Simulation summary

[DFT-PBE] zinc disulfate (space group P2₁, monoclinic): formation energy = -1.28 eV per atom
[DFT-PBE] Mn₄Mo₃O₁₃ (space group I4̄2m, tetragonal): formation energy = -1.75 eV per atom
[r2SCAN+rVV10] calcium carbonate (space group P2₁/m, monoclinic): formation energy = -2.46 eV per atom; vs measured: CaCO3 (limestone (calcite), R-3c): formation enthalpy = -1206.9 kJ/mol (298.15 K)
[DFT-r2SCAN] HfTcP (space group P6̄2m, hexagonal): formation energy = -1.12 eV per atom
[r2SCAN+U+rVV10] CoSc7I12 (space group R-3): formation energy = -1.20 eV per atom
[DFT-r2SCAN] LiPbLuO₄ (space group Cc, monoclinic): formation energy = -2.21 eV per atom
[r2SCANh] Ra2PbTiO6 (space group Fm-3m): formation energy = -2.57 eV per atom
[rev-vdW-DF2] Ba2Cu3O4Br2 (space group I4/mmm): formation energy = -1.54 eV per atom
[DFT-r2SCAN] AlHTe (space group P2₁3, cubic): formation energy = -0.28 eV per atom
[DFT-PBE] ScCo₂ (space group Fd3̄m, cubic): formation energy = -0.35 eV per atom; vs measured: formation enthalpy = -97.5 kJ/mol (give or take 0.022, by direct synthesis calorimetry)
[DFT-r2SCAN] ilmenite-type zinc metagermanate: formation energy = -1.76 eV per atom
[r2SCAN+rVV10] Ca(OH)₂·H₂O (space group Cm, monoclinic): formation energy = -1.66 eV per atom
[DFT-PBE] TbPdZn (space group P6̄2m, hexagonal): formation energy = -0.74 eV per atom
[DFT-HSE06] La₄O₄Te₃ (space group Amm2, orthorhombic): formation energy = -2.84 eV per atom
[r2SCANh] olivine-type Mg₂SiSe₄: formation energy = -1.12 eV per atom
[r2SCAN+rVV10] TlAl₂O₂(AsO₄) (space group I4̄, tetragonal): formation energy = -2.21 eV per atom
[r2SCAN+rVV10] LaCdAsO (space group P4/nmm, tetragonal): formation energy = -2.04 eV per atom
[r2SCAN+rVV10] CuBe₂GaTe₄ (space group I4̄2m, tetragonal): formation energy = -0.37 eV per atom
[LAK] Na5ZnSiP (space group P-6m2): formation energy = -0.20 eV per atom
[DFT-r2SCAN] In₂ZrI₆ (space group P2₁/c, monoclinic): formation energy = -0.87 eV per atom
[r2SCAN+U] manganese(II) perrhenate (space group P3̄m1, trigonal): formation energy = -1.96 eV per atom
[DFT-HSE06] SrHgOS (space group P6₃mc, hexagonal): formation energy = -1.48 eV per atom
[r2SCAN+rVV10] Gd₂CuSb₄ (space group P4̄m2, tetragonal): formation energy = -0.80 eV per atom
[DFT-HSE06] AgUF6 (space group P42/mcm): formation energy = -3.18 eV per atom
[DFT-r2SCAN] Cu2TiAl (space group Fm-3m): formation energy = -0.34 eV per atom
[r2SCAN+U] Li4Mo5F19 (space group C2/c): formation energy = -2.89 eV per atom
[DFT-r2SCAN] KSiB₂ (space group I4/mmm, tetragonal): formation energy = -0.04 eV per atom
[DFT-PBE] calcium iodate (space group P2₁, monoclinic): formation energy = -1.03 eV per atom; vs measured: Ca(IO3)2 (P21/c): formation enthalpy = -1002.5 kJ/mol (single crystal, 298 K)
[DFT-r2SCAN] CaFe₃Tc₄O₁₂ (space group Im3̄, cubic): formation energy = -1.70 eV per atom
[DFT-r2SCAN] LaPt₄Cd (space group P4/mmm, tetragonal): formation energy = -0.71 eV per atom
[DFT-r2SCAN] Pa₂OsSe (space group R3̄m, rhombohedral): formation energy = -0.90 eV per atom
[r2SCAN+U] Cs₃W₂F₉ (space group R3m, rhombohedral): formation energy = -2.76 eV per atom